Calculated properties

With r2SCAN+rVV10, we obtain for a (021) slab of orthorhombic Ba₂SmInSe₅ in Cmc2₁ (remark: perhaps lowered by a distortion) a surface energy per unit area of 0.64 J/m².
Calculations on orthorhombic La₃Ni in Pnma with r2SCAN yield an E_form of -0.17 eV/atom. Experimentally, it has a formation enthalpy of -52.1 kJ/mol.
Calculations on tetragonal CrB in I4₁/amd with PBEsol yield an E_form of -0.59 eV/atom. In experiments on CrB (Cmcm), the formation enthalpy is -75.3 kJ/mol (298.15 K).
Calculations on monoclinic V₃CrC in C2/m with OFR2 yield a V/N of 11.4 Å³/atom.
With r2SCAN, we obtain for Zr2Fe7 in C2/m a ρ of 7.55 g/cc, an energy above the lowest-energy combination of other phases of 29 meV per atom, a cohesive energy of 5.01 eV/atom and a total DOS at the Fermi energy of 0.57 per eV per atom.
With r2SCAN, against HSE06's band edges, we obtain for a Liᵢ center in triclinic Bi₁₄MoO₂₄ in P1 a donor CTL below the CB minimum of 0.70 eV, an acceptor level above the VBM of 3.22 eV and a distance of the deepest charge transition level from the closer band edge of 0.70 eV.
With HSE06, we obtain for orthorhombic Mg₃WN₄ in Pmn2₁ a V/N of 12.8 Å³/atom.
With the study of doping limits (r2SCAN, against HSE06's band edges), we obtain for Tl2SnO3 in Pnma an n-type doping limit below the CBM of -0.05 eV and a Fermi-level limit for hole doping, measured upward from the top of the valence band of -0.13 eV.
With r2SCAN+U, we obtain for Ruddlesden-Popper Sr₂FeO₄ (remark: the magnetic order is undecided) a maximum on-site magnetic moment of 3.48 μ_B, a magnetization of 0.50 T, a modulus of the electron spin polarization P(EF) of 100 % and an energy gain of the FM state over the most stable alternative spin configuration of 3 meV per magnetic atom. Measurements on it find an ordered moment of 2.65 μB (for Fe, 1.8 K, neutron powder diffraction).
With r2SCAN, we obtain for Sr3Ag4Zn4 in Immm a V/N of 24.0 Å³/atom.
Calculations on a Liᵢ center in tetragonal Sr₆Cu₃N₅ in P4₂mc with r2SCAN yield a volume occupied by a single inserted Li atom of 8.0 Å3 and a difference in total cell magnetic moment (with minus without one interstitial Li atom) of 0.00 μ_B.
With r2SCAN, we obtain for KCuO in I4/mmm a shear modulus G of 15 GPa and a Young modulus of 40 GPa.
With r2SCAN, we obtain for a (021) slab of orthorhombic La₈Ir₂₄Ga₁₅Bi in Cmm2 a surface energy per unit area of 1.60 J/m².
With r2SCAN, we obtain for a (111) slab of cubic ZrAu₂Cd in Fm3̄m a surface energy per unit area of 1.25 J/m².
Calculations on monoclinic La₂MnTiO₆ in P2₁/c with HSE06 yield a calculated bandgap of 3.08 eV.
Calculations on the (10-14) surface of HfTiC2 in R-3m with r2SCAN (remark: on (10−14), N next to Hf, H to C and Hf) yield a NH₃ dissociation barrier relative to the adsorbed molecule at the r2SCAN level of 0.88 eV and an energy of the NH₃ dissociation transition state with the r2SCAN functional of -0.028 eV.
With r2SCAN+rVV10, we obtain for monoclinic Sr₃Si₂As₄ in C2/c a calculated bandgap of 1.18 eV.
With r2SCAN, we obtain for a v_{O}⁰ center in LuRhO₃ perovskite a vacancy-induced Δμ_tot of 0.00 μ_B.
Calculations on Ge3Si13 in P1 (start: r²SCAN) with G0W0 from r2SCAN yield a minimum direct G0W0 band gap (r2SCAN starting point) of 1.56 eV and an Eg,dir − Eg (G0W0 on r2SCAN) of 0.30 eV.
With r2SCAN, we obtain for a (101) slab of stannite CuZn₂GaSe₄ in I4̄2m a surface energy per unit area of 0.52 J/m².
Calculations on orthorhombic Ba₂Ag₅Al₅ in Cmmm with r2SCAN yield a net magnetic moment μ of 0.00 μB per atom.
Calculations on Sc16Mo7TeO48 in Fmmm with r2SCANh yield a calculated Eg (with SOC) of 2.97 eV, a ρ of 4.54 g/cc and an energy above the lowest-energy combination of other phases of 56 meV per atom.
With r2SCAN+rVV10, we obtain for La3Bi2Se in P-3m1 a net magnetic moment μ of 0.00 μB per atom.
Calculations on a (010) slab of monoclinic SrP₂ in P2₁/c with the study of adsorption in HSE06+D4 (starting from r2SCAN's structures) (remark: at this coverage) yield a hydrogen adsorption energy E_ads at the HSE06-D4 level of 0.48 eV.
With RPBE, we obtain for a (110) slab of cubic Cu₂ZrIn in Fm3̄m a RPBE ΔE_ads(*N) of -1.59 eV.
With r2SCAN, we obtain for triclinic Zr₁₅PoO₃₂ in P1 an E_form of -3.57 eV/atom.
Calculations on tetragonal Nb₃Cu₂ in I4/mmm with r2SCAN yield a net magnetic moment μ of 0.00 μB per atom.
With r2SCAN, we obtain for Mg2HfIr3 in Cmmm a shear modulus G of 95 GPa and a Young modulus of 242 GPa.
Calculations on CaSn2O4 in Imma with r2SCAN yield a K0 of 77 GPa.
With PBEsol, we obtain for tetragonal Ag₈Al₇HfTe₁₆ in I4̄ a ρ of 5.61 g/cc, an energy above the lowest-energy combination of other phases of 69 meV per atom and a total DOS at the Fermi energy of 0.08 per eV per atom.
Calculations on monoclinic FeZn₆ in C2/m with r2SCAN yield a calculated bandgap of 0.00 eV.
Calculations on tetragonal PbLa₄Se₃ in I4/mmm with r2SCAN+rVV10 yield a net magnetic moment μ of 0.00 μB per atom.